{"formula": "Sr2Pb2BrCl7", "sg": "No. 6", "xc": "HSE06", "calculated lowest direct bandgap [eV]": 4.77}
{"formula": "Na3SbBr6", "sg": "No. 148", "xc": "r2SCAN+rVV10", "calculated lowest direct bandgap [eV]": 3.41}
{"formula": "K4Ca3(CO3)5", "sg": "P-62m", "xc": "r2SCAN", "calculated lowest direct bandgap [eV]": 5.39}
{"formula": "OsTeS", "sg": "No. 198", "xc": "HSE06", "calculated lowest direct bandgap [eV]": 1.12}
{"formula": "Cd3W4Se8Br6", "sg": "No. 149", "xc": "HSE06", "calculated lowest direct bandgap [eV]": 1.91}
{"formula": "SnIrSe", "sg": "No. 14", "xc": "HSE06", "calculated lowest direct bandgap [eV]": 1.37}
{"formula": "NaSrBiF6", "sg": "P3", "xc": "HSE06", "calculated lowest direct bandgap [eV]": 7.02, "density [g cm⁻³]": 5.69}
{"formula": "Ca2ScAsO6", "sg": "No. 148", "xc": "HSE06", "calculated lowest direct bandgap [eV]": 5.59, "density [g cm⁻³]": 4.40}
{"formula": "Cs3BN2", "sg": "No. 14", "xc": "HSE06", "calculated lowest direct bandgap [eV]": 2.78}
{"formula": "double perovskite K2NaAlH6", "xc": "HSE06", "calculated lowest direct bandgap [eV]": 3.96}
{"formula": "GaHF2", "sg": "I4mm", "xc": "HSE06+D3", "calculated lowest direct bandgap [eV]": 6.14, "density [g cm⁻³]": 3.16, "signed distance to the hull of all other phases (positive above) [meV per atom]": 131}
{"formula": "beta-Si3N4", "sg": "No. 176", "experimental value": "density = 3190 kg/m³ (β, theoretical pore-free density); Si3N4 (γ, spinel, Fd-3m): band gap = 5.05 eV", "xc": "HSE06", "calculated lowest direct bandgap [eV]": 6.03, "density [g cm⁻³]": 3.21, "signed distance to the hull of all other phases (positive above) [meV per atom]": -511}
{"formula": "YPtSb", "sg": "No. 216", "experimental value": "band gap = 0.16 eV (high-temperature resistivity)", "xc": "HSE06", "calculated lowest direct bandgap [eV]": 0.79}
{"formula": "Ag3AuI4", "sg": "No. 215", "xc": "HSE06", "calculated lowest direct bandgap [eV]": 1.97}
{"formula": "AuSc2GeTe5", "sg": "No. 10", "case": "no spin", "xc": "r2SCAN+rVV10", "calculated lowest direct bandgap [eV]": 0.64}
{"formula": "Mg2SnO4", "sg": "No. 65", "xc": "HSE06", "calculated lowest direct bandgap [eV]": 5.14}